Calculated properties

Q: What does r2SCAN+rVV10 give for the (0001) surface of Hf2S (space group P63/mmc) (another cut)?
A: The specific surface energy is 2.30 J/m².

Task: estimate the VASP (HSE06 on PBE+U geometries) result for Ba incorporated in a 10-nanometer Ga18In18N36 film.
Answer: level position in the gap, Et − E_VBM 1.116 eV, classical barrier for electron capture 0.000740 eV and log10 of the Shockley–Read–Hall lifetime -9.87 s

Q: What does PET-MAD, on a structure that it relaxed and DFT didn't give for the (210) surface of ZrRhP (space group Pnma)?
A: The adsorption energy of atomic hydrogen with the structure optimized and evaluated by a machine-learning potential is -0.60 eV, the CO adsorption energy from relaxation with a machine-learned potential is -1.64 eV and the ΔE_ads(H) − ΔE_ads(CO) (MLIP energies, MLIP-relaxed geometry) is 1.03 eV.

Task: estimate the r2SCAN+rVV10 result for AlSrSiH(01-11) (space group P3m1) (remark: may be polar).
Answer: specific surface energy 1.07 J/m²

Q: What does r2SCAN+rVV10 give for Al2Pd4CsTe2(001) (space group I4/mmm) (alternative termination)?
A: The specific surface energy is 0.59 J/m².

Task: estimate the HSE06 result for thiogallate-type cadmium thioaluminate.
Answer: calculated band-gap energy 3.94 eV
Measurements on it find a band gap of 4.2 eV (tetragonal, approximate).

Q: What does r²SCAN give for IrOsThSiP (space group P4/nmm)?
A: The ΔEf is -1.00 eV per atom.

Q: What does our DFT code (PBE, five facets) give for Pd3Ti (L12) at Ti richness 0.5?
A: The average surface energy γ_avg is 1.55 J/m² and the averaged surface stress is 1.06 N/m.

Task: estimate the HSE06 result for matlockite-type calcium hydride bromide.
Answer: calculated band-gap energy 5.37 eV

Task: estimate the r2SCAN+rVV10 result for AlAgBa2Si2(001) (space group P-4m2).
Answer: specific surface energy 0.34 J/m²

Task: estimate the DFT code (r2SCAN) result for InP with Mg impurities at 10^17.8 cm⁻³, grown at 950 °C under conditions corresponding to 0.7 on a scale from anion-poor (0) to anion-rich (1).
Answer: log₁₀ of the free-hole density nh in cm⁻³ 17.74, EA − EV 0.0331 eV, log₁₀ of the concentration of compensating charges in cm⁻³ 13.49 and dopant chemical potential relative to saturation -0.758 eV

Task: estimate the PBE result for CrSi2 (space group I4/mmm).
Answer: ΔEf -0.37 eV per atom
In the lab, CrSi2 (hexagonal, P6222) shows a formation enthalpy of -100.5 kJ/mol (298 K).

Task: estimate the DFT code (PBEsol) result for 40 nm of Si with 5×10²⁰ cm⁻³ P on 1×10¹⁸ cm⁻³ B, after 0.001 s at 1210 °C.
Answer: junction movement during drive-in 3.02 nm, sheet resistance Rs 124 Ω/sq, profile slope at xj 0.458 nm/decade and surface concentration of electrically active dopant 35.8 10¹⁹ cm⁻³

Q: What does r²SCAN give for LaIn (space group I4/mmm)?
A: The ΔEf is -0.66 eV per atom.

Q: What does r2SCAN+rVV10 give for ZrCs2B6O12 (space group R-3)?
A: The calculated band-gap energy is 5.61 eV.

Q: What does our DFT code (PBEsol) give for Al2O3: α-Al2O3 with 3 H added, in charge state +1, structure 268d36?
A: The total energy change from the initial state is -2.58 eV.

Q: What does r²SCAN give for Pd8Ca2As (space group P4/mmm)?
A: The volume is 16.9 Å3/atom.

Task: estimate the DFT code (PBEsol) result for Si: the Si(001) surface with 1 C and 2 O added, structure 5297d3.
Answer: total energy change from the initial state -1.55 eV

Q: What does r²SCAN give for CaF2-type platinum dialuminide?
A: The ΔEf is -0.97 eV per atom.
As measured, it has a formation enthalpy of -252 kJ/mol (quoted from the de Boer and Pretorius compilations).

Q: What does r²SCAN give for Ti5SbTe2(112) (space group I4/mcm)?
A: The electron work function is 3.57 eV.

Q: What does r2SCAN+rVV10 give for BeTlPS4(110) (space group I-4) (remark: perhaps lowered by a distortion)?
A: The specific surface energy is 0.26 J/m².

Task: estimate the r²SCAN result for Ta2CTe2 (space group P-3m1).
Answer: volume 20.5 Å3/atom

Q: What does r2SCAN+rVV10 give for the (0001) surface of TlSc2InS4 (space group R-3m)?
A: The specific surface energy is 0.17 J/m².

Q: What does r2SCAN+rVV10 give for Cd5O8H6(01-12) (space group R-3m) (remark: may be polar)?
A: The specific surface energy is 0.76 J/m².